r²SCAN run on Mg2HfIn [P4/mmm], neutral In-on-Mg antisite, 32-atom cell finished: density of states within about 0.4 eV of the Fermi level = 0.391 states/eV per atom
MN15-L run on Ag₄Bi₄Ca₃Pb [Cm] finished: computed band gap = 0.00 eV
HSE06 run on NiPt [Pmc21] finished: density of states within about 0.4 eV of the Fermi level = 0.330 states/eV per atom, spin polarisation near the Fermi level = -33.95 %, largest spin moment on one atom = 1.321 μB [lab value: Ni0.5Pt0.5 (alloy, Fm-3m): ordered moment 0.28 μB (for Ni, magnetic diffuse neutron scattering)]
HSE06 run on In4GaP2Sb3 [P1], neutral In vacancy (site 2 of 4), 30-atom cell finished: computed widest gap near the Fermi level = 0.516 eV, computed gap between filled and empty levels = 0.000 eV
PBEsol run on In4HgTe3 [P2/c], (110) surface, 11.1 Å film finished: density of states within about 0.2 eV of the Fermi level = 0.302 states/eV per atom
PBEsol run on BrN₃Pb [Pnma], (010) face, film thickness 4.2 Å finished: surface energy = 0.11 J/m²
r²SCAN run on AlGeNi₄ [Pmc2₁], In replacing Al, 1 out of 4 finished: lattice constant a = 3.794 Å, lattice constant b = 7.349 Å, lattice constant c = 5.011 Å, mean distance from the doped site to its 10 nearest neighbours = 2.567 Å, change in volume per atom = 2.751 %
PBEsol run on Cu [Fm3̄m], Co on a lattice site, doped with 3.7% cobalt finished: density of states within about 0.4 eV of the Fermi level = 0.434 states/eV per atom, spin polarisation near the Fermi level = -22.88 %, net spin moment of the cell = 1.019 μB, largest spin moment on one atom = 0.856 μB
r²SCAN run on Pd2Cu7 [P-31m], (11-20) surface, 6.8 Å film finished: surface energy = 1.72 J/m²
PBEsol run on BaSb₂Th [R3̄m], (112̄0) face, film thickness 6.9 Å finished: surface energy = 0.93 J/m²
HSE06 run on Al₂GaNP₂ [Imm2] finished: volume = 16.7 Å³ per atom
optPBE-vdW run on PdZn₃ [I4/mmm], neutral Pd vacancy defect, supercell of 36 atoms, under zinc-rich conditions (remark: doubtful: it includes the strain energy of another functional's geometry) finished: formation energy = 0.38 eV
HISS run on In₃Sn [Pm3̄m], (111) face, film thickness 10.8 Å (remark: doubtful) finished: density of states within about 0.2 eV of the Fermi level = 0.440 states/eV per atom
PBEsol run on N₂NbOY [Pmc2₁], (010) face, film thickness 18.5 Å finished: ionization potential = 5.28 eV
PBEsol+D3 run on ordered In₀.₈Al₀.₂P₀.₄Sb₀.₆ [C2], (100) face, film thickness 9.7 Å finished: computed smallest direct gap = 1.036 eV
HISS run on SrMg2As2 [P-3m1], (11-20) surface, 8.8 Å film finished: computed smallest direct gap = 2.153 eV
r2SCAN+SOC run on AlGa₂N₂P [P6₃mc] finished: density of states within about 0.4 eV of the Fermi level = 0.041 states/eV per atom
HSEsol run on EuGe₂Rh₂ [I4/mmm] finished: computed band gap = 0.00 eV
LDA run on NaSSeY [R3m], (112̄0) face, film thickness 6.0 Å finished: electron affinity = 3.13 eV
HSE06 run on Se₂Ti [Fd3̄m], (001) face, film thickness 12.6 Å finished: computed band gap = 0.24 eV [lab value: bulk Se2Ti (1T, normal (undistorted) phase, P-3m1): band gap 0.08 eV (single crystal, ARPES)]
MACE-MPA-0 (machine-learned potential) run on La3Pt2NiZnSn2 [Amm2] finished: bulk modulus = 79 GPa
SCAN+rVV10 run on In₄PdZn [P4/mmm], Tl replacing In, 1 out of 16 (remark: doubtful: it includes the strain energy of another functional's geometry) finished: substitution energy = 0.58 eV
PET-MAD-S 1.6 (machine-learned potential) run on hP12-B₂W [P6₃/mmc], F replacing B (site 3 of 3), 1 out of 32 finished: substitution energy = 1.73 eV
HSE06 run on CN₂Ni [Cmcm], neutral C antisite on the N site, 32 atoms per supercell finished: computed widest gap near the Fermi level = 1.744 eV, computed gap between filled and empty levels = 0.000 eV, largest spin moment on one atom = 1.566 μB